First-principles data

According to DFT-PBEsol, Ta3W3N4 (P4mm) (+2.25% uniaxial strain along [001]) has a volume of 11.6 Å3/atom.
At the DFT-HSE06 level, LiLaTi2O6 (I-42m) (at 3 GPa) shows a calculated E_g (direct) of 3.580 eV.
According to DFT (LDA), SnTe (Pnma) has an electronic DOS in a window of about ±0.2 eV centered on the Fermi energy of 0.038 states/eV per atom, a G_H of 18.39 GPa, a Young's modulus (Voigt–Reuss–Hill average) of 46.17 GPa and a VRH Poisson's ratio of 0.255. Measurements on SnTe (Fm-3m) find a shear modulus of 20.8 GPa (isotropic average of measured elastic constants), a Young's modulus of 51.2 GPa (ultrasonic pulse echo) and a Poisson's ratio of 0.267 (isotropic average of measured elastic constants).
According to PBE+D3(BJ)-ATM, ordered Ba0.5Sr0.5HfO3 (No. 123) (+2% uniaxial strain along [010]) has a strain energy of 4.157 meV atom⁻¹ and a σ (uniaxial, tension positive) of 4.628 GPa.
At the HSE06@PBE level, Mg3Zn2CdO6 (No. 6) shows a calculated E_g (direct) of 2.789 eV.
According to MS2, AlB2-type hafnium diboride (at 16 GPa) has an electronic DOS in a window of about ±0.2 eV centered on the Fermi energy of 0.092 states/eV per atom.
At the DFT-PBE level, ordered InGa0.5Al0.5O3 (No. 146) (-2.4% uniaxial strain along [1-100]) shows a mean transverse strain ε_trans of 0.782 %.
At the DFT-HSE06 level, Cu2OSe (No. 187) shows a net magnetization of 0.08 Bohr magnetons per atom.
At the DFT-PBE level, CoMn (No. 12) shows a mean Mn-site bond distance (CN = 8) of 2.457 angstrom.
According to DFT-PBEsol, TaNb5C6 (No. 174) (-2% biaxial strain in the (0001) plane) has a volume of 11.7 Å3/atom.
According to DFT-r2SCAN, a sheet of GeCrTe3 has a highest spin moment of any atom of 3.028 μB.
At the AM05 level, ordered KCl0.5Br0.5 (No. 99) (remark: doubtful: it includes the strain energy of another functional's geometry) shows an enthalpy of formation of -1.76 eV atom⁻¹.
According to DFT-PBE, LiNb2O5 (No. 65) (+0.75% uniaxial strain along [010]) has an electronic DOS in a window of about ±0.2 eV centered on the Fermi energy of 0.214 states/eV per atom.
According to SevenNet-l3i5 (machine-learned potential), ordered Si0.25Ge0.75 (No. 115) (+2.4% biaxial strain in the (001) plane) has a strain energy of 9.004 meV atom⁻¹ and an average in-plane stress (tensile positive) of 2.567 GPa.
At the DFT-PBEsol level, Sr2TiTaO6 (I4/m) shows a ρ of 6.689 g/cm3, an average nearest-neighbour interatomic distance of 2.117 angstrom, a lattice parameter a of 5.587 angstrom, a c lattice constant of 7.954 angstrom and a mean Sr-site bond distance (CN = 8) of 2.726 angstrom.
According to PET-OMat-S (machine-learned potential), ordered GeS0.5Te0.5 (No. 6) (remark: without LO-TO splitting) has a top zone-centre optical mode of 255 cm⁻¹.